| crystal | symmetry | case | theory | remark | result | lab value |
|---|---|---|---|---|---|---|
| YNbO4 | P2_1, No. 4 | neutral Li at an interstitial site (Li_i), 24-atom simulation cell, with respect to the elemental phases | revPBE | doubtful: it includes the strain energy of another functional's geometry | formation energy E_f 0.16 eV | - |
| wurtzite ZnTe | P63mc | (10-10) surface, 3.7 Å film | HSE06@PBE | - | calculated band-gap energy 3.06 eV | ZnTe (P63mc): band gap = 2.3 eV (nanostructure, micro-photoluminescence of single nanowires at room temperature) |
| delafossite YCuO2 | R-3m | Pb substituting for Cu, 1 in 7 | DFT-PBEsol | - | substitution energy 1.05 eV | - |
| SrZnPF (100) surface | P4/nmm, No. 129 | film 6.1 angstroms in thickness | DFT-PBE | - | EA 3.06 eV | - |